Simulation summary

## BaLa2In2Se7 (Pbam)
MS2 results
theoretical E_g (direct): 1.08 eV

## CsVO3 (Pbcm), on the r2SCAN structure
G₀W₀@r2SCAN results
theoretical E_g (direct): 5.48 eV

## CaTi2S4 (C2/m)
HSE results
theoretical E_g (direct): 1.02 eV

## GaMo4Se8 (F-43m)
HSE results
theoretical E_g (direct): 1.13 eV

## CuAuAl2O4 (P-6m2)
GW (G₀W₀@r2SCAN) results
theoretical E_g (direct): 3.22 eV
quasiparticle residue at the top of the valence band: 0.74
spectral weight of the quasiparticle peak at the CBM: 0.75
theoretical fundamental gap including spin–orbit effects: 2.30 eV
theoretical direct gap E_g,dir with spin-orbit coupling included: 2.91 eV

## Cu2CdSnTe3S (Cm)
GW (G₀W₀@HSE06) results
theoretical E_g (direct): 0.93 eV
theoretical fundamental gap including spin–orbit effects: 0.87 eV
theoretical direct gap E_g,dir with spin-orbit coupling included: 0.87 eV

## rhodium(III) sulfide (Pbcn), r2SCAN-optimized structure
G₀W₀@HSE06 results
theoretical E_g (direct): 1.03 eV
lab value: band gap = 0.8 eV (300 K, thermal activation)

## Ca2BiZrO6 (R3)
r²SCAN results
theoretical E_g (direct): 0.48 eV
theoretical fundamental gap including spin–orbit effects: 0.33 eV

## Sc0.75In1.25O3 (Ia-3), random mixed crystal
HSE results
theoretical E_g (direct): 3.80 eV
theoretical band gap bowing parameter: -0.09 eV

## Li7RhO6 (R3)
HSE results
theoretical E_g (direct): 1.21 eV

## Cu3PSe3S (Cm)
GW (G₀W₀@r2SCAN) results
theoretical E_g (direct): 1.10 eV
theoretical fundamental gap including spin–orbit effects: 1.00 eV
theoretical direct gap E_g,dir with spin-orbit coupling included: 1.08 eV

## Nb2Co2AlSb (I-42d)
GW (G₀W₀@r2SCAN) results
theoretical E_g (direct): 0.89 eV
theoretical fundamental gap including spin–orbit effects: 0.88 eV
theoretical direct gap E_g,dir with spin-orbit coupling included: 0.88 eV

## lanthanum copper oxytelluride (P4/nmm), r2SCAN-optimized structure
G₀W₀@r2SCAN results
theoretical E_g (direct): 2.42 eV
lab value: band gap = 2.31 eV (298 K, bulk sample)

## CoAlF5 (Immm)
HSE results
theoretical E_g (direct): 5.19 eV

## zinc oxide (P63mc)
GW (G₀W₀@r2SCAN) results
theoretical E_g (direct): 3.04 eV
theoretical fundamental gap including spin–orbit effects: 3.02 eV
theoretical direct gap E_g,dir with spin-orbit coupling included: 3.02 eV
lab value: ZnO (phase not stated): band gap = 3.2 eV (near room temperature); ZnO (wurtzite, P63mc): band gap = 3.2 eV

## Ce2H4S (R-3m)
HSE results
theoretical E_g (direct): 2.68 eV